1. ZrTiSi4 (C2/m), +1% biaxial strain in the (010) plane, other dimensions held: TPSS density of states within about 0.4 eV of the Fermi energy 0.315 states/eV per atom
2. ZrTi9Ge6 (Amm2), +1.6% biaxial strain in the (010) plane: PBE density of states within about 0.4 eV of the Fermi energy 0.793 states/eV per atom, strain-induced change in total energy 6.317 meV/atom, half-trace of the in-plane stress tensor (compression negative) 3.645 GPa
3. WMoN2 (P-3m1): PBE density of states within about 0.4 eV of the Fermi energy 0.461 states/eV per atom
4. AlB5P6 (Amm2), at 0.5 GPa: PBE+D3(BJ) density of states within about 0.4 eV of the Fermi energy 0.068 states/eV per atom
5. Ti3C2Al (P63/mmc, hexagonal): WC density of states within about 0.4 eV of the Fermi energy 0.319 states/eV per atom
6. Sc3P2 (P4/m): LDA density of states within about 0.4 eV of the Fermi energy 0.864 states/eV per atom
7. NbZrHf2O8 (Amm2, orthorhombic), -0.5% biaxial strain in the (010) plane: rev-vdW-DF2 (remark: doubtful: the average over energy may be far from the value at the Fermi level itself, and can even change the other way) density of states within about 0.4 eV of the Fermi energy 0.305 states/eV per atom
8. Ni3GeSi2 (Pm): LDA density of states within about 0.4 eV of the Fermi energy 0.314 states/eV per atom
9. WHfN2 (P-6, hexagonal), +2.4% biaxial strain in the (0001) plane, other dimensions held: PBE density of states within about 0.4 eV of the Fermi energy 0.176 states/eV per atom, half-trace of the in-plane stress tensor (compression negative) 14.66 GPa
10. Ru2TaBa3O9 (P4/mmm, tetragonal): LDA (remark: not the ground state) density of states within about 0.4 eV of the Fermi energy 0.554 states/eV per atom, spin polarisation near the Fermi level -2.74 %, max. atomic spin moment ms 0.296 Bohr magnetons
11. α-AgF2 (Pbca, orthorhombic): PBE+D3(BJ) density of states within about 0.4 eV of the Fermi energy 0.534 states/eV per atom
12. Pd2NiFe9 (P4/mmm, tetragonal): PBEsol density of states within about 0.4 eV of the Fermi energy 0.989 states/eV per atom, spin polarisation near the Fermi level -53.82 %, max. atomic spin moment ms 2.795 Bohr magnetons
13. Mn3Cd3O8 (C2/m), +0.75% uniaxial strain along [010]: PBEsol (remark: doubtful) density of states within about 0.4 eV of the Fermi energy 0.268 states/eV per atom, spin polarisation near the Fermi level -5.67 %
14. δ-MoN (P63mc, hexagonal), +2% biaxial strain in the (0001) plane: LDA (remark: doubtful: the average over energy may be far from the value at the Fermi level itself, and can even change the other way) density of states within about 0.4 eV of the Fermi energy 0.396 states/eV per atom
15. Pt4SSe4Te3 (P3m1), -1.5% biaxial strain in the (0001) plane: PBE+D3(BJ) (remark: doubtful: the average over energy may be far from the value at the Fermi level itself, and can even change the other way) density of states within about 0.4 eV of the Fermi energy 0.343 states/eV per atom
16. Mn2LaGe2 (I4/mmm, tetragonal), spins alternating (100) planes: PBE density of states within about 0.4 eV of the Fermi energy 0.652 states/eV per atom, max. atomic spin moment ms 3.402 Bohr magnetons [observed: Mn2LaGe2 (I4/mmm): ordered moment 3.13 μB (for Mn, roughly, the total of in-plane spiral and ferromagnetic components, at 28 K, by neutron diffraction, on a powder)]
17. B2AlSb3 (P3m1, trigonal): PBE (remark: doubtful) density of states within about 0.4 eV of the Fermi energy 0.108 states/eV per atom
18. Ta3HfO8 (R-3, rhombohedral): r2SCAN density of states within about 0.4 eV of the Fermi energy 0.631 states/eV per atom
19. Ge2Si4C (Cm, monoclinic): r2SCAN density of states within about 0.4 eV of the Fermi energy 0.052 states/eV per atom
20. Al2Nb3Mo3C4 (P-3m1, trigonal), -0.5% uniaxial strain along [11-20]: PBE density of states within about 0.4 eV of the Fermi energy 0.497 states/eV per atom, strain-induced change in total energy 0.355 meV/atom, uniaxial stress (tension positive) -1.650 GPa
21. VNb2N3 (P-6m2, hexagonal), +2.4% biaxial strain in the (0001) plane: optB88-vdW density of states within about 0.4 eV of the Fermi energy 0.247 states/eV per atom
22. ordered TiS0.5Se0.75Te0.75 (P3m1, trigonal): PBE+D3(BJ) density of states within about 0.4 eV of the Fermi energy 0.437 states/eV per atom
23. T2-Ta5B2Si (I4/mcm): vdW-DF density of states within about 0.4 eV of the Fermi energy 0.355 states/eV per atom
24. V5Ta5N12 (P321, trigonal): r2SCAN+rVV10 density of states within about 0.4 eV of the Fermi energy 0.276 states/eV per atom, spin polarisation near the Fermi level 72.09 %, max. atomic spin moment ms 1.050 Bohr magnetons
25. Zn2EuNa (P4/mmm, tetragonal), at 2 GPa: WC density of states within about 0.4 eV of the Fermi energy 1.034 states/eV per atom, max. atomic spin moment ms 6.737 Bohr magnetons
26. Cr5FeSe3Te3 (P3m1): PBE density of states within about 0.4 eV of the Fermi energy 0.706 states/eV per atom, spin polarisation near the Fermi level 25.33 %, max. atomic spin moment ms 3.033 Bohr magnetons
27. Ta3SbSe10 (Pmm2): PBEsol density of states within about 0.4 eV of the Fermi energy 0.480 states/eV per atom
28. WCrN2 (P-6m2, hexagonal): PBE density of states within about 0.4 eV of the Fermi energy 0.677 states/eV per atom, spin polarisation near the Fermi level 53.40 %
29. CoNiSi4 (R-3m), -0.8% biaxial strain in the (11-20) plane: PBE density of states within about 0.4 eV of the Fermi energy 0.215 states/eV per atom, strain-induced change in total energy 1.700 meV/atom, half-trace of the in-plane stress tensor (compression negative) -2.587 GPa
30. Al10TiW (P312, trigonal), -2% uniaxial strain along [0001]: PBEsol (remark: doubtful) density of states within about 0.4 eV of the Fermi energy 0.471 states/eV per atom
31. Ge11C (P3m1, trigonal), +0.8% biaxial strain in the (0001) plane: GFN1-xTB (tight binding) density of states within about 0.4 eV of the Fermi energy 0.148 states/eV per atom, strain-induced change in total energy 1.456 meV/atom, half-trace of the in-plane stress tensor (compression negative) 1.193 GPa
32. MoW2N3 (Imm2, orthorhombic), Imm2 order with 42% unlike pairs: optB86b-vdW density of states within about 0.4 eV of the Fermi energy 0.540 states/eV per atom